K4NiSb2S8 (P-1) by HISS+SOC → theoretical min. direct gap 3.507 eV, hole effective mass (harmonic mean over directions) 2.188 mₑ
PbSn (R-3m), -3% uniaxial strain along [1-100], other dimensions held by r2SCAN+SOC → electronic density of states near the Fermi level (within about 0.2 eV) 0.134 states/eV per atom
AlGa₄P₄Sb (Imm2), (001) plane strained biaxially by -3%, remaining dimensions unchanged by B1WC → theoretical min. direct gap 1.366 eV
NaAgSe (Cmme), on the lattice of NaAgS by TM (remark: doubtful: it relaxed to a cell whose proportions differ from the given one's by over 8%) → theoretical band gap 1.86 eV
Cs₂I₄Se (I4/mmm), (001) plane strained biaxially by +2.4%, remaining dimensions unchanged by DFT (PBEsol) (remark: without LO-TO splitting) → highest Γ-point phonon frequency 150 cm⁻¹
AgHfNbO₅ (C2/c) by r2SCAN+D3(BJ) → relative permittivity ε_r (electronic contribution, averaged over directions) 3.984, n_avg (long-wavelength limit, mean over directions) 1.996
MgO₂ (magnesium dioxide) (Cmcm) by HSE06 hybrid DFT → theoretical min. direct gap 4.944 eV; vs experiment: MgO2 (Pa-3): optical gap 4.41 eV (nanostructure, UV-Vis absorption)
TaNbAsBi (Pmm2) by DFT (PBEsol) → average volume per atom 19.8 A^3/atom